Formula; Case; Method; Remark; Highest Γ-point phonon frequency [cm-1]; measured
GeSSe; sheet, -1.2% uniaxial strain in its plane, at right angles to a shortest lattice vector; CHGNet 0.3.0 (machine-learned potential); without LO-TO splitting; 309; -
w-boron nitride; -; GGA-PBEsol; without LO-TO splitting; 1116; BN (hexagonal, AA' stacking, P63/mmc): highest zone-centre phonon = 1366 cm⁻¹ (Raman spectroscopy)